Calculations on L12 TiRh₃ with revTPSS yield an average volume per atom of 14 Å3/atom. Measurements on it find a volume of 13.96 Å³/atom (diffraction).

With RPBE, we obtain for CeRu4Sb12 (Im-3) an average volume per atom of 25 Å3/atom.

Calculations on NiAs-type NiS with OFR2 yield a lattice constant a of 3.415 angstrom and a c lattice constant of 5.154 angstrom. Measurements on it find a = 9.616 Å (hexagonal).

With DFT-PBEsol, we obtain for Sm₄GaSbS₉ (Aea2, No. 41) a formation energy per atom of -1.6 eV atom⁻¹.